Computed values

With DFT-PBE, we obtain for trigonal Cd₄S₃Se₃Zn₂ (P3m1, #156) (+0.75% biaxial strain in the (0001) plane) a volume of 26.1 Å³ per atom.

With DFT-PBE, we obtain for In2CTe (R3m) (+2% biaxial strain in the (0001) plane) an out-of-plane strain normal to (0001) of -0.987 %.

Calculations on orthorhombic CSi₇ (Amm2, #38) (+1.2% biaxial strain in the (100) plane) with MACE-MPA-0 (machine-learned potential) yield a strain energy per atom of 2.738 meV atom⁻¹ and an average of the two in-plane principal stresses (tension taken as positive) of 2.033 GPa.

With r²SCAN+D4, we obtain for trigonal AlB₃N₄ (P3m1, #156) (-2% biaxial strain in the (11-20) plane) a calculated smallest direct gap of 5.633 eV.

Calculations on rhombohedral Hf₈O₁₃ (R3̄, #148) with AM05 yield a calculated smallest direct gap of 0.965 eV.

With PBE+D3(BJ), we obtain for trigonal AlAsO₄ (P3₂21, #154) a calculated energy gap of 3.84 eV.

Calculations on α-F₂Pb with SevenNet-l3i5 (machine-learned potential) yield a volume of 16.9 Å³ per atom. Measurements on it find a volume of 15.91 Å³/atom (diffraction).

With DFT-HSE06, we obtain for a nanosheet of ClCrO (+1.6% biaxial strain in its plane) a calculated energy gap of 3.35 eV.

With DFT-PBE, we obtain for trigonal FMn₇NaO₇ (P3m1, #156) (+0.8% uniaxial strain along [0001]) (remark: not the ground state) a largest atomic spin magnetic moment of 4.005 μ_B, a strain energy per atom of 0.128 meV atom⁻¹ and a σ_uniaxial (tensile > 0) of 0.438 GPa.

With HSE06@PBE, we obtain for monoclinic ordered GeSe₀.₇₅Te₀.₂₅ (Pm, #6) a calculated energy gap of 1.02 eV.

Calculations on CdZnO2 (P3m1) with DFT-HSE06 yield a calculated energy gap of 1.18 eV.

With EAM (force field), we obtain for rhombohedral AgAl₂Cu (R3m, #160) (-1% biaxial strain in the (11-20) plane) a volume of 15.5 Å³ per atom.

Calculations on hexagonal MoN (P6₃/mmc, #194) with DFT-PBEsol yield a cell length a of 2.833 Å, a c lattice constant of 11.31 Å, a ρ of 9.291 g cm⁻³ and an average distance from each atom to its closest neighbor of 2.147 Å. In the lab, MoN (hexagonal) shows a density of 9.2 g/cm³ (298 K).

With DFT-PBE, we obtain for orthorhombic BaCaNb₂O₆ (Amm2, #38) an E_f of -2.83 eV per atom.

Calculations on InAlNSb (P3m1) (+1% uniaxial strain along [0001]) with DFT-PBE yield an avg. transverse strain εT of -0.275 %.

Calculations on rhombohedral AsS₂Tl (R3̄m, #166) with r²SCANh yield a calculated energy gap of 0.78 eV. In experiments on AsS2Tl (lorandite, P21/c), the band gap is 2.25 eV (single crystal, polarized optical spectroscopy).